Simulation summary

| Formula | Symmetry | Method | Remark | Average volume per atom [A^3/atom] | measured |
|---|---|---|---|---|---|
| tetragonal ordered Sr0.5Ca0.5 | P4/mmm | DFT-PBE | - | 48.7 | - |
| orthorhombic Mo3VS8 | Pmm2 | GFN1-xTB (tight binding) | doubtful: it relaxed to a cell whose proportions differ from the given one's by over 8% | 17.2 | - |
| tetragonal KMnP | P4/nmm | DFT-PBE | not the ground state | 25.6 | volume = 22.77 Å³/atom (diffraction) |
| Al2SbP | R3m | DFT-PBEsol | - | 24.6 | - |